DFT results

crystal & space group & case & lab value & method & remark & result \\
\hline
CoTa4Si & I422 & - & - & vdW-DF3-opt2 & - & density of states within about 0.4 eV of the Fermi level 0.840 states/eV per atom \\
CrVMoNbC2 & P4mm & - & - & HSE06 hybrid DFT & - & energy of formation -0.15 eV/atom \\
MgTiCuPt & F-43m & - & - & AM05 & - & density of states within about 0.2 eV of the Fermi level 0.797 states/eV per atom; mean Fermi velocity 3.178 10⁵ m/s \\
AlAgGeSe4 & I-4 & - & - & DFT (PBEsol) & - & hole mass (harmonic mean over directions) 0.295 m_e; shear modulus (Hill average) 19.42 GPa; Young's modulus (Hill average) 49.47 GPa; elastic constant C11 51.97 GPa; elastic constant C12 23.81 GPa \\
Cd5S3Te2 & Imm2 & - & - & r2SCAN meta-GGA & - & hole mass (harmonic mean over directions) 0.459 m_e \\
AlTa & P213 & on the lattice of TaSi & - & rMS-RPBEl & - & density of states within about 0.2 eV of the Fermi level 0.743 states/eV per atom \\
GaAl3PAs3 & R3m & - & - & DFT (PBEsol) & - & elastic Debye temperature 390.8 K \\
Sc3La2P4As & Imm2 & - & - & DFT (PBEsol) & without LO-TO splitting & top optical phonon 316 cm-1 \\
Zn3CdS3Se & R3m & - & - & SOGGA & - & energy of formation -0.67 eV/atom \\
Pt6ZrSi4 & P-6m2 & - & - & r2SCAN meta-GGA & - & density 13.58 g/cm³; mean distance to the nearest neighbour 2.447 Å; lattice constant a 7.174 Å; lattice constant c 3.770 Å; mean distance from the Pt site to its first shell of neighbours 2.671 Å \\
Ga2ZnZr & P4/mmm & - & - & HSE06 hybrid DFT & - & bulk modulus 109 GPa \\
Y2KF7 & Cmmm & - & - & LDA (VWN) & - & computed smallest direct gap 6.349 eV \\
SnPd & P63/mmc & - & - & LAK & - & density of states within about 0.2 eV of the Fermi level 0.525 states/eV per atom; mean Fermi velocity 7.718 10⁵ m/s \\
PdRhO2 delafossite & - & -3% uniaxial strain along [11-20], other dimensions held & unstrained PdRhO2 (delafossite, R-3m): highest zone-centre phonon 664 cm⁻¹ (A1g, highest of Raman-active modes only, Raman scattering) & r2SCAN meta-GGA & without LO-TO splitting & top optical phonon 697 cm-1 \\
Cd3PbSeS3 & Cm & - & - & DFT (PBEsol) & - & static permittivity 11.5 \\
SnZn2SiAs2P2 & P1 & - & - & DFT-LDA & - & hole mass (harmonic mean over directions) 0.196 m_e \\
1T-palladium diselenide & - & at 20 GPa & PdSe2 (Pbca) at ambient pressure: volume 21.20 Å³/atom (diffraction) & DFT (PBEsol) & - & volume 16.3 Å³/atom \\
Pb2Mg2SSe3 & P3m1 & on the lattice of Mg2Cd2SSe3 & - & HSE06 hybrid DFT & - & mean distance to the nearest neighbour 2.564 Å; mean distance from the Pb site to its 4 nearest neighbours 2.774 Å \\
Mg3Nd & Fm-3m & - & - & DFT (PBEsol) & - & energy of formation -0.08 eV/atom \\
Bi2Sr2O7 & Imma & - & - & HISS & - & volume 14.7 Å³/atom \\
SrLa2Se2F4 & I4/mmm & - & - & SevenNet-0+D3(BJ) (machine-learned potential) & - & volume 18.8 Å³/atom \\
FeVF6 & Fm-3m & - & - & r2SCAN meta-GGA & not the ground state & largest spin moment on one atom 4.129 μB \\
Al2Ga2SrBa & P4mm & - & - & DFT (PBEsol) & - & density of states within about 0.4 eV of the Fermi level 0.363 states/eV per atom \\
ZrLiAg & P4/nmm & - & - & DFT-LDA & - & energy of formation -0.01 eV/atom \\